First-principles data

ordered W0.5Mo0.5Se2 (R3m), at the lattice parameters of WMoS4 by r2SCAN+rVV10 → lowest zone-center optical phonon frequency (negative if imaginary) 39.17 cm^-1
Ga6PAs2Sb3 (P3m1) by PBEsol → mean atomic volume 25 Å3/atom
PbLaO2Br (I4mm) by PET-OMAD-S (machine-learned potential) (remark: without LO-TO splitting) → ω_max(Γ) 390 cm^-1
ordered ZnS0.25Se0.5Te0.25 (R3m) by LDA → formation enthalpy -0.6 eV atom⁻¹
Ni2AgSn (Cmcm) by MACE-MPA-0 (machine-learned potential) → isotropic shear modulus μ (Hill approximation) 36.44 GPa, VRH Young's modulus 99.09 GPa, Poisson's ratio from the Hill-averaged bulk and shear moduli 0.360, longitudinal sound velocity vl (polycrystalline) 4.160 km s⁻¹, polycrystalline shear wave velocity 1.947 km s⁻¹, Debye temperature from elastic constants 265.4 K
Co2AgAl (Fmmm) by PBEsol (remark: doubtful: it relaxed to a cell whose proportions differ from the given one's by over 8%) → DOS near EF (about ±0.4 eV) 1.282 states/eV per atom, degree of spin polarisation around EF -71.20 %, ω_max(Γ) of the simulation cell 323.1 cm^-1, maximum site-projected spin moment 1.144 μ_B
BaAuZn2Ga (Imm2) by optB88-vdW → calculated band gap 0.0 eV
Ni (Pm-3n) by HSE06 (remark: doubtful: the result may have an error that comes from the set-up or the analysis) → lowest zone-center optical phonon frequency (negative if imaginary) -442.2 cm^-1
CaMnSe2O8 (C2/m) by r2SCAN → formation enthalpy -1.5 eV atom⁻¹
ZrV2Ru3 (P4/mmm) by PET-MAD-S 1.6 (machine-learned potential) → lowest zone-center optical phonon frequency (negative if imaginary) 68.28 cm^-1
Rb3Cu2I5 (Immm) by r2SCAN → formation enthalpy -1.2 eV atom⁻¹
CsCd2GaSe4 (I-42m) by r2SCAN → D_calc 5.200 g/cc, mean nearest-neighbour distance 2.608 angstrom, a-axis lattice constant 7.102 angstrom, average distance from Cd to its 2 nearest neighbors 2.743 angstrom
Pb5HgTe6 (C2/m) by SCAN+rVV10 → formation enthalpy -0.3 eV atom⁻¹
Sn6Si3Ge (R3m) by PET-OMAD-S (machine-learned potential) → mean atomic volume 29 Å3/atom
NaBiTi2O6 (Imm2) by sX-LDA → calculated Eg (direct) 3.939 eV; vs experiment: Bi0.5Na0.5TiO3 (rhombohedral perovskite, R3c): band gap = 3.3 eV
YZn6Sb (P4/mmm) by HISS → calculated band gap 0.0 eV
Ti2MoPd (Fm-3m) by MS2 → DOS near EF (about ±0.2 eV) 0.417 states/eV per atom, mean carrier speed at the Fermi energy 3.584 10⁵ m/s
LiYSn2 (I4/mmm) by PBEsol → orientationally averaged ρλ figure of merit 19.84 10⁻¹⁶ Ω m², basal-plane ρλ 18.85 10⁻¹⁶ Ω m², product of resistivity and electron mean free path along the c direction 22.16 10⁻¹⁶ Ω m², Poisson's ratio from the Hill-averaged bulk and shear moduli 0.315, longitudinal sound velocity vl (polycrystalline) 3.826 km s⁻¹, polycrystalline shear wave velocity 1.989 km s⁻¹
Zn3HgS3Se (Pm) by HSE06 → calculated band gap 1.7 eV
Sc2Se3 (R-3c) by MS2 → calculated band gap 1.5 eV; vs experiment: Sc2Se3 (Fddd): band gap = 2.13 eV
LaAt3 (Cmcm) by DD-r2SCANH → calculated Eg (direct) 2.822 eV
SrPt2ZnAl (I-4m2) by r2SCAN → DOS near EF (about ±0.2 eV) 0.389 states/eV per atom, polarization-averaged intraband plasma energy 5.635 eV, in-plane Drude plasma frequency 5.724 eV, free-carrier plasma energy in the c direction 5.453 eV, orientationally averaged ρλ figure of merit 13.09 10⁻¹⁶ Ω m², basal-plane ρλ 12.36 10⁻¹⁶ Ω m²
KScIn2Br6 (R3) by r2SCAN (remark: doubtful) → effective mass of electrons 2.84 mₑ
ScInO2 (P6_3/mmc) by HSE06 → mean atomic volume 14 Å3/atom
ordered Sr2Si0.5Ge0.5O4 (F222), strained +1.5% in shear between [100] and [001] by rigid-ion Morse (force field) → strain-induced change in total energy 0.290 meV/atom, shearing stress 0.382 GPa
YSc2AlN4 (R3m) by PET-OMAD-S (machine-learned potential) → lowest zone-center optical phonon frequency (negative if imaginary) 118.2 cm^-1, Tr(κL)/3 at 300 K 8.999 W/m-K, phonon thermal conductivity perpendicular to the c-axis at 300 K 9.654 W/m-K, lattice thermal conductivity κL along c at 300 K 7.689 W/m-K, average κL at 300 K (isotopically pure) 9.001 W/m-K
Sr2MoWO6 (P-1) by r2SCAN → calculated band gap 0.0 eV
AgCu2Sn4 (R-3m) by r2SCAN+SOC (remark: doubtful) → DOS near EF (about ±0.2 eV) 0.394 states/eV per atom
Hf3NbCN3 (Immm), at the lattice parameters of Hf3ZrCN3 by rev-vdW-DF2 → DOS near EF (about ±0.2 eV) 0.295 states/eV per atom
Zr3Ti3Ge2P (P-62m) by LDA → DOS near EF (about ±0.2 eV) 0.376 states/eV per atom
TiNb2V (F-43m) by MACE-MPA-0 (machine-learned potential) (remark: without LO-TO splitting) → ω_max(Γ) 199 cm^-1
SiGe (P-4m2), +3% uniaxial strain along [100] by HSE06 → calculated Eg (direct) 0.799 eV